Computed values

Crystal & Space group & System & Functional & Remark & Result & experimental value \\
\hline
N at the Σ9 (221)[1-10] symmetric tilt grain boundary in bcc Mo & - & 1.12 solutes per nm² of boundary & PBEsol & the same calculation in r2SCAN missed its lab check & lowest segregation energy E$_{seg}$,min with respect to the most stable solute site in bulk Mo (negative if bound) -2.35 eV & - \\
RuAl & Pm-3m & under a constant hydrostatic pressure of 8 GPa & RPBE & - & unit-cell parameter a 2.982 angstrom & RuAl (Pm-3m) at ambient pressure: a = 2.992 Å (quoted from Fleischer et al.) \\
ZrO$_{2}$ in the polar orthorhombic Pca2_1 structure with Y replacing 6.25% and Ga replacing 6.25% of the cations, charge-balanced by vacancies on 3.12% of the O sites & - & 0 GPa, Zr$_{28}$Y$_{2}$Ga$_{2}$O$_{62}$ quasirandom supercell, single configuration, single domain, 1-axis on the long axis, 3-axis on the polarization vector as defined from cubic fluorite & PBEsol & not checked against measurements & d31 piezoelectric coefficient 5.1 pm/V; d32 piezoelectric coefficient -3.8 pm/V; d15 piezoelectric coefficient -0.1 pm/V; d24 piezoelectric coefficient 14.4 pm/V & - \\
hydroxylated α-cristobalite SiO$_{2}$(101) (single silanols, 4.9 OH/nm²) & - & band of the skeletal bend at C bonded to three C and N (mixed with the skeletal bend at Mo bonded to three N and O; rock of CH3 bonded to C; the 2nd highest in wavenumber of 3 such; one mode per cell) at the reacting site after the step O-H* + Mo(NtBu)2(NMe2)2 → O-Mo(NtBu)2(NMe2)* + HNMe2, cell covering 1.6 square nanometres & r2SCAN+rVV10 & not checked against measurements; the product may have lower forms & IR intensity per cell with the field normal to the surface 0.7 km/mol & - \\
RuTi & #221 & bound H–vacancy pair, with the vacancy on the Ru site, & RPBE on rescaled r2SCAN geometries & not checked against measurements & base-10 logarithm of the number of vacancies per host atom needed to bind half of the hydrogen atoms at 100 °C -12.0; base-10 logarithm of the number of vacancies per host atom needed to bind half of the hydrogen atoms at 400 °C -6.6; base-10 logarithm of the number of vacancies per host atom needed to bind half of the hydrogen atoms at 800 °C -4.2 & - \\
gaseous Si(vinyl)2 & - & name: divinylsilicon & PBE0-D3(BJ)//ωB97X-D3(BJ) & not checked against measurements & IP_vert 8.00 eV; AIE 7.50 eV; vertical electron affinity 0.94 eV; electron affinity E(optimized neutral) − E(optimized anion) 1.13 eV; first VDE of the corresponding monoanion 1.14 eV & - \\
MgO & Fm-3m & Pt on Mg's site, charge +2, no free-carrier scattering, 1e20 defects/cm³ & PBEsol (partly with r2SCAN force constants) + T-matrix and Boltzmann transport & the same calculation in r2SCAN missed its lab check on dopants that give free carriers; the defect's scattering is probably a little low & average phonon-defect scattering rate at 2 THz due to force-constant changes only 0.048 ns⁻¹; average phonon-defect scattering rate at 3 THz due to force-constant changes only 0.23 ns⁻¹; average phonon-defect scattering rate at 4 THz due to force-constant changes only 0.73 ns⁻¹; average phonon-defect scattering rate at 6 THz due to force-constant changes only 9.7 ns⁻¹; average phonon-defect scattering rate at 8 THz due to force-constant changes only 61 ns⁻¹; average phonon-defect scattering rate at 12 THz due to force-constant changes only 180 ns⁻¹ & - \\
amorphous In-Ga oxide (In:Ga = 1:5) & - & interstitial H (charge 0; as H on metal; nearest metals Ga at 2.2 Å, Ga at 2.9 Å, In at 3.1 Å, Ga at 3.3 Å and Ga at 3.3 Å) & r²SCAN & not checked against measurements; a learned potential made the glass; the structure isn't a minimum in HSE06; this form is never the stable one in HSE06 & standard deviation of the complete electron paramagnetic resonance line shape from hyperfine coupling to indium, gallium and hydrogen nuclei 24.4 mT; standard deviation of the full EPR spectrum due to In, Ga and H hyperfine splittings excluding the largest-contributing nucleus 5.9 mT; unpaired-spin participation ratio relative to the cell size (about 180 atoms) 0.014 & - \\
a Si dangling bond (backed by three Si) near the interface of Al2O3 on Si(001) & - & 0.9 Å into the Si from interface 1, the upper (001) face of Si against Al2O3, total charge 0, reaction: Si• + HF → Si-F + H & RPBE & one path at one site in one model; the released atom ends up bonded, not free; more than one step, with one saddle converged; not checked against measurements & reverse energy barrier 0.35 eV & - \\
amorphous 4:1:1 indium-gallium-zinc oxide & - & H atom (neighbours Ga at 1.63 Å (which has 4 O), In at 1.93 Å (5 O); nearest O at 2.39 and 2.54 Å) at an O vacancy holding one H (charge -1; as H on metal; the missing O was bonded to 2 In and 2 Ga; nearest metals Ga at 1.8 Å, Ga at 2.2 Å, In at 2.3 Å, In at 2.3 Å and Ga at 3.4 Å) & r²SCAN & such values missed their lab check, which had only other elements; a learned potential made the glass; the structure isn't a minimum in HSE06; it may ionize in a larger cell; metals trap two of the electrons, and in HSE06 such forms are almost never as stable as charge +1 & nuclear quadrupole coupling constant C_Q of ²H 0.074 MHz; asymmetry η$_{Q}$ of the quadrupole coupling tensor 0.25 & - \\
RhSi & #62 & interstitial O atom & r²SCAN & - & ΔV$_{rel}$, 192-site supercell 10.1 Å3; nearest defect atom–Si distance 1.73 angstrom; QTAIM charge of the O defect atom -1.68 e & - \\
monoclinic (P21/c) Hf0.5Zr0.5O2 with Sc on 6.25% of the cation sites, compensating vacancies on 1.56% of the O sites and uncompensated vacancies on 3.12% of the O sites & - & stress-free, one quasi-random Hf15Zr15Sc2O61 cell & LDA & not checked against measurements & shortest axis of the pseudocubic unit cell 5.067 angstrom; intermediate pseudo-cubic cell parameter 5.152 angstrom; longest pseudocubic axis 5.208 angstrom & - \\